Computed values

* SrCuAs (P213): r2SCAN average volume per atom 23.3 Å³ per atom
* Zr26N27 (Fm-3m), dilute O solute: r2SCAN heat of solution of oxygen on the nitrogen sublattice -2.93 eV, solution energy of O on the N site at saturation 1.28 eV, change in supercell volume on replacing one nitrogen atom with oxygen -0.2 Å^3
* Cu3VO4 (I-42m): HSE06 theoretical minimum direct band gap 2.00 eV; vs measured: optical gap 1.17 eV (roughly, at an unstated temperature, by diffuse reflectance, on a powder)
* Ca2NiSi3 (Fddd): PBEsol bulk elastic modulus 76 GPa
* ZrTi4N5 (I4/m), (310) face: r2SCAN work function Φ 2.57 eV
* LuTaO4 (P2/c): HSE06 theoretical minimum direct band gap 6.17 eV, bandgap calculated with spin–orbit coupling (SOC) 6.02 eV, volumetric mass density 9.39 g cm⁻³, ΔE vs. competing phases -60 meV/atom; vs measured: LuTaO4 (phase not stated): density 9.75 g/cm³
* Li5AlHF7 (P213): r2SCAN bulk elastic modulus 56 GPa
* Mn2Co3As (P-3m1): r2SCAN E_f -0.21 eV per atom
* ε1-Cu3Ge (Pmmn), (010) surface: the study of adsorption in HSE06 (starting from r2SCAN's structures) sulfur adsorption energy calculated with the HSE06 hybrid functional -0.42 eV
* Ba2InAlO5 (P-6m2): HSE06 E_f -2.58 eV per atom
* NbO2 (I41/amd), (001) surface, slab: large: learned potential, on a structure that it relaxed and DFT didn't hydrogen adsorption energy predicted by a machine-learning interatomic potential on a structure optimised by the potential rather than by DFT -0.05 eV
* InGaAs2 (Pmc21): r2SCAN magnetic moment 0.00 μ_B/atom
* Ti4W8Au3 (I4/mmm): PBEsol shear elastic modulus 104 GPa, Young's modulus 271 GPa
* NaLaS2 (R-3m): r2SCAN magnetic moment 0.00 μ_B/atom
* CuAl (Pm-3m), (221) face: r2SCAN surface energy γ 1.02 J m-2
* Ni2Cu2Zn3Ge (P4/mmm): r2SCAN+rVV10 magnetic moment 0.00 μ_B/atom
* V2B5 (P6/mmm): r2SCAN E_f -0.61 eV per atom
* NaHf3TaC3S2 (R3m): r2SCAN volumetric mass density 9.63 g cm⁻³, ΔE vs. competing phases 35 meV/atom, crystal binding energy relative to isolated atoms 6.95 eV per atom, density of states at the Fermi level 0.11 per eV per atom
* Zn2Be3Te5 (C2): r2SCAN high-frequency dielectric constant ε_∞ (r2SCAN) 7.29
* Rb3Gd2ScO6 (C2/m): r2SCAN+rVV10 magnetic moment 0.00 μ_B/atom
* Hg4BeSe5 (I-4): the study of doping limits (r2SCAN+rVV10, against HSE06's band edges) n-type doping limit below the CBM -0.51 eV
* AlB2-type HfB2 (P6/mmm): r2SCAN average volume per atom 9.9 Å³ per atom; vs measured: volume 9.90 Å³/atom (diffraction)
* LiCuZnSiS4 (I-4), (211) face: r2SCAN surface energy γ 0.61 J m-2
* Er4WN4 (I4/m): r2SCAN (remark: 4f moments left out; the magnetic order is undecided) magnetic moment 0.00 μ_B/atom
* Ba2Zn7(AsO4)6 (P-3): r2SCAN theoretical E_gap 3.10 eV
* ScSbO2S (Pnma): HSE06+D3 theoretical minimum direct band gap 2.43 eV, volumetric mass density 4.83 g cm⁻³
* Li2Mg30Zn8O39 (Cmmm): HISS band gap calculated with HISS 3.72 eV
* Cu3HfTa3O11 (R-3c): r2SCAN+U E_f -2.63 eV per atom
* Mn5Co6Al (Cmmm): r2SCAN lowest antisite pair formation energy -0.35 eV
* FeB-type YPt, (102) face: r2SCAN work function Φ 3.28 eV
* LaYTiO5 (Pnma): HSE06 average volume per atom 14.3 Å³ per atom
* ZrNbNi6 (Cmmm), (110) surface, no spin: PBEsol surface energy γ 2.32 J m-2